We ran AM05 on Al5CuAg4 (P4/mmm) and found that its average DOS within approximately ±0.2 eV of the Fermi level is 0.370 states/eV per atom. When PtPdMg2H8 (C2/m) is calculated with PBEsol, the volume is 8.9 A^3/atom. We ran LDA on MgZn3Se3Te (Amm2) and found that its m_e* is 0.11 m₀. We ran optPBE-vdW on ZnTiGe (P-6m2) and found that its volume is 15.7 A^3/atom. When cubic aluminium fluoride is calculated with r2SCAN, the volume is 11.6 A^3/atom. In experiments on AlF3 (R-3c), the volume is 10.90 Å³/atom (diffraction). We ran PBEsol+D3(BJ) on AgAsO3 (C2/m) (remark: doubtful: it includes the strain energy of another functional's geometry) and found that its ΔE_f is -0.94 eV per atom. We ran OFR2 on Sr8N4Se (F-43m) (remark: doubtful: it includes the strain energy of another functional's geometry) and found that its ΔE_f is -0.84 eV per atom. When RuTi3 (Immm) is calculated with sX-LDA, the average DOS within approximately ±0.2 eV of the Fermi level is 0.847 states/eV per atom and the Fermi-surface average of v_F is 3.228 10⁵ m/s.